Formula	Symmetry	System	Theory	Remark	Result	observed
NaLaHf2O6	P4/mmm	-	PBEsol	-	calculated smallest direct gap 3.697 eV	-
RhAl (rhodium aluminide)	P-6m2, no. 187	in the unit cell of RhCo	PBEsol	-	mean distance to the nearest neighbour 2.562 Å; mean distance from the Al site to its 12 nearest neighbours 2.590 Å	-
NbZr2GeO8	P-4m2, no. 115	-	PBE	-	volume 11 Å³ per atom	-
LaNbO4 (lanthanum niobate)	P2/c, no. 13	-	HSEsol	-	calculated band gap 4.9 eV	LaNbO4 (C2/c): optical gap 4.35 eV (from a fit that allows for excitons, at an unstated temperature, by diffuse reflectance, on a powder)
HfTi3O8	P2/m	-1.2% biaxial strain in the (001) plane	PBE	-	calculated band gap 2.0 eV	-
TaNb3P4	C2, no. 5	-1.5% equibiaxial strain in (001)	HSEsol	doubtful: the step to a band edge, which was taken from another method's bands, may not hold here	calculated band gap 0.3 eV	-
Cs2NaCoF6	Fm-3m, no. 225	-1.5% strain applied along the [111] axis	r2SCAN	-	net magnetic moment 0.4 μB per atom	-
MgAg2In	Fm-3m, no. 225	-	PBE	-	density of states at the Fermi level 0.211 states/eV per atom; mean Fermi velocity 13.89 10⁵ m/s	-
beta-magnesium arsenide	P-3m1, no. 164	-	PBE	-	shear modulus (Hill average) 22.86 GPa; Young's modulus (Hill average) 60.02 GPa; elastic constant C11 96.92 GPa; elastic constant C12 45.94 GPa; elastic constant C13 26.99 GPa	-
Ba2PbSnO6	P4/mmm, no. 123	-	PBEsol	-	volume 15 Å³ per atom	-
Cu6Al5	C2/c	-	PBEsol	-	density of states within about 0.4 eV of the Fermi level 0.342 states/eV per atom	-
Ba3HfSn2O9	P4/mmm	-2% biaxial strain in the (001) plane	r2SCAN	-	volume 14 Å³ per atom	-
AgZn	R-3m, no. 166	-	WC	-	density of states within about 0.2 eV of the Fermi level 0.282 states/eV per atom	-
KAgGeF6	F-43m, no. 216	-	PBE+D3(BJ)	-	lowest optical phonon at the zone centre (negative if imaginary) -51.22 cm⁻¹	-
SbAl3PAs3	Pm	-	PBEsol	-	formation energy -0.2 eV per atom	-
LuIn3	Pm-3m, no. 221	in the unit cell of LaIn3	WC	doubtful	density of states within about 0.2 eV of the Fermi level 0.402 states/eV per atom; mean Fermi velocity 8.130 10⁵ m/s	-
β-Si3N4	P63/m	-	r2SCAN	-	calculated smallest direct gap 5.197 eV	Si3N4 (cubic spinel, Fd-3m): band gap 4.8 eV (powder, soft X-ray absorption and emission spectroscopy)
NbReS2Se2	R3m, no. 160	+1% equibiaxial strain in (0001)	PBE	doubtful: the average over energy may be far from the value at the Fermi level itself, and can even change the other way	density of states within about 0.2 eV of the Fermi level 0.666 states/eV per atom	-
MoSSe	-	two-dimensional (2D) nanosheet	PBEsol	-	lattice constant a 3.204 Å; mean distance to the nearest neighbour 2.435 Å; height between the outermost atoms 3.224 Å	-
CaLi2	I4/mmm	-	AM05	-	lowest optical phonon at the zone centre (negative if imaginary) 183.9 cm⁻¹	-
ZrN (zirconium mononitride)	P63/mmc, no. 194	+0.5% strain applied along the [0001] axis	PBEsol	-	lowest optical phonon at the zone centre (negative if imaginary) 123.5 cm⁻¹	-
InAlPAs	R3m, no. 160	-0.5% equibiaxial strain in (0001)	LDA	-	volume 23 Å³ per atom	-
Ga3AlO6	R3	-1.5% biaxial strain in the (0001) plane	PBE	-	lattice constant a 4.926 Å; lattice constant c 13.64 Å; density 5.773 g/cm³; mean distance to the nearest neighbour 1.911 Å; shortest distance from Ga to its first shell of neighbours 1.929 Å; longest distance from Ga to its first shell of neighbours 2.115 Å	-
HfS2	P-3m1	on the lattice of HfSe2	rev-vdW-DF2	-	shear modulus (Hill average) 15.80 GPa; Young's modulus (Hill average) 34.72 GPa; elastic constant C11 109.3 GPa; elastic constant C12 11.70 GPa; elastic constant C13 -3.06 GPa	-